ZnTiO3 (P-1), (110) surface, 11.7 Å film by r²SCAN+D3(BJ) → electron affinity χ 2.9 eV
TiNiSi-type NiMnGe, (010) slab, 7.3 Å slab by N12 → spin polarization near the Fermi level -36.14 %, max. atomic spin moment m$_{s}$ 3.588 μB
MgO$_{2}$ (Pa$\bar{3}$), Bi-on-Mg substitution ($\mathrm{Bi_{Mg}}$), 1 out of 16 by HSE06 → theoretical largest eigenvalue gap in the neighborhood of the Fermi level 2.820 eV, theoretical HOMO-LUMO energy gap ΔE$_{HL}$ 2.820 eV, net μ$_{spin}$ per cell 1 μB, max. atomic spin moment m$_{s}$ 0.464 μB [measured: MgO2 (Pa-3): optical gap = 4.41 eV (nanostructure, UV-Vis absorption)]
InRbAs (C2/m), Ge-on-In substitution ($\mathrm{Ge_{In}}$), 1 out of 12 by HSE06 → theoretical largest eigenvalue gap in the neighborhood of the Fermi level 0.434 eV, theoretical HOMO-LUMO energy gap ΔE$_{HL}$ 0.000 eV
Sn$_{3}$ZrSSe$_{7}$ (P1), neutral antisite S on the Se sublattice ($\mathrm{S_{Se}}$) (site 1 of 7), periodic cell with 24 atoms by HSE06+D3(BJ) → theoretical largest eigenvalue gap in the neighborhood of the Fermi level 0.511 eV, theoretical HOMO-LUMO energy gap ΔE$_{HL}$ 0.511 eV
Cd$_{4}$BeS$_{5}$ (I$\bar{4}$), P-on-S substitution ($\mathrm{P_{S}}$) (next to 4 Cd), 1 out of 15 by r2SCAN → net μ$_{spin}$ per cell 1.001 μB, max. atomic spin moment m$_{s}$ 0.208 μB
Pb5S3Te2 (R-3m) by HISS (remark: doubtful) → average electron effective mass 0.18 m₀
Zn$_{6}$Zr$_{2}$Ca (P6/mmm), neutral vacant Zn site ($\mathrm{Va_{Zn}}$), 27-atom simulation cell, with respect to the elemental phases by vdW-DF3-opt2 (remark: doubtful: it includes the strain energy of another functional's geometry) → defect formation energy 1.7 eV
CaSnO3 (R-3), Cu substituting for Ca, 1 in 8 by HSE06 (remark: doubtful) → theoretical largest eigenvalue gap in the neighborhood of the Fermi level 2.813 eV [measured: undoped CaSnO3 (R-3): band gap = 4.4 eV (powder, optical absorption)]
AlPdMgBa (R3m) by HSE12s → electronic density of states near the Fermi level (within about 0.2 eV) 0.653 states/eV per atom, mean Fermi speed 4.974 10⁵ m/s
Ga$_{2}$Ti$_{6}$P (P$\bar{6}$2m), Al-on-Ga substitution ($\mathrm{Al_{Ga}}$), 1 out of 6 by PET-OMat-S (machine-learned potential) → substitution energy E$_{sub}$ 0.5 eV
Ni$_{2}$Co$_{3}$Fe (P$\bar{1}$) by HSE06 → theoretical band gap E$_{g}$ 0.0 eV
Pt$_{4}$RhTa$_{5}$ (P4/mmm), (110) slab, 7.9 Å slab by r²SCAN+SOC → electronic density of states near the Fermi level (within about 0.2 eV) 1.040 states/eV per atom
Sn$_{2}$As$_{2}$Se$_{5}$ (P$\bar{3}$m1), S-on-Se substitution ($\mathrm{S_{Se}}$) (next to 3 As), 1 out of 20 by LDA → theoretical HOMO-LUMO energy gap ΔE$_{HL}$ 0.123 eV
Fe2PtPdNi4 (P4/mmm), neutral Fe-on-Pd antisite, 32-atom cell, from the pure elements by r2SCAN → defect formation energy 0.2 eV
PdPb$_{2}$BaO$_{4}$ (I4/mmm) by r2SCAN → formation energy -1.3 eV per atom
KF (Pm-3m), (110) surface, 6.7 Å film by PBEsol → γ$_{surf}$ 0.3 J m-2
Co2AgCu2 (R3m), Li substituting for Cu (next to 6 Co and 6 Cu), 1 in 14 by PBEsol+DMFT → largest paramagnetic-state d-shell local moment at long times 1.323 μB, largest instantaneous d-electron local moment 1.762 μB
Sc2Pt4AlSi3 (P-4m2), neutral Sc-on-Pt antisite (site 3 of 3), 40-atom cell, from the pure elements by PET-OMat-S (machine-learned potential) → defect formation energy 3.5 eV
PdBaO$_{3}$ (P6$_{3}$mc), (10$\bar{1}$0) slab, 4.9 Å slab by LDA → electron affinity χ 2.1 eV
Ga$_{6}$N$_{5}$Sb (Pm), neutral vacant Ga site ($\mathrm{Va_{Ga}}$) (site 4 of 6), periodic cell with 24 atoms by r2SCAN → mean radial shift ⟨Δr⟩ of the defect's first neighbours (negative if inward) 0.220 Å, displacement d$_{max}$ of the most displaced host atom 0.295 Å
Y$_{4}$SiAsS$_{2}$ (P2/m), Sn-on-Si substitution ($\mathrm{Sn_{Si}}$), 1 out of 4 by LDA → electronic density of states near the Fermi level (within about 0.4 eV) 0.249 states/eV per atom
Pt7PdGe2Si6 (Pm), neutral Ge vacancy (next to 6 Pt and 2 Si), 32-atom cell, from the pure elements by PET-OMAD-S (machine-learned potential) → defect formation energy 1.1 eV
Ag6SiSO8 (I41/amd), Ta substituting for Ag (5-fold site), 1 in 12 by HSE06 → substitution energy E$_{sub}$ -1.9 eV
Al$_{4}$ScLa (C2/m) by HSE03+SOC → electronic density of states near the Fermi level (within about 0.4 eV) 0.487 states/eV per atom
HfCl2Br2 (P2/c) by HSE06+D3(BJ) → theoretical largest eigenvalue gap in the neighborhood of the Fermi level 4.485 eV, theoretical HOMO-LUMO energy gap ΔE$_{HL}$ 4.485 eV
Ga$_{5}$InMg$_{6}$ (C2/m), (010) slab, 6.4 Å slab by r²SCAN+D3(BJ) → electronic density of states near the Fermi level (within about 0.2 eV) 0.451 states/eV per atom
LaPdSn2 (Cmcm), (100) surface, 11.2 Å film by r²SCAN+SOC → electron work function 3.7 eV
Ge3SSeTe (P1), neutral Te vacancy (site 2 of 2), 36-atom cell, from the pure elements by LDA (remark: doubtful: it includes the strain energy of another functional's geometry) → defect formation energy 2.1 eV
MgBaSi (Pnma) by PBEsol → bulk modulus K 38 GPa
VB (I4$_{1}$/amd), (110) slab, 6.3 Å slab by PBEsol → γ$_{surf}$ 3.8 J m-2
W$_{2}$Se$_{3}$Te, S-on-Se substitution ($\mathrm{S_{Se}}$) (site 1 of 3) in a sheet, S doping level: 5.56% by HSE03 (remark: doubtful: the result may owe much to the strain of another method's geometry) → ionization energy 5.3 eV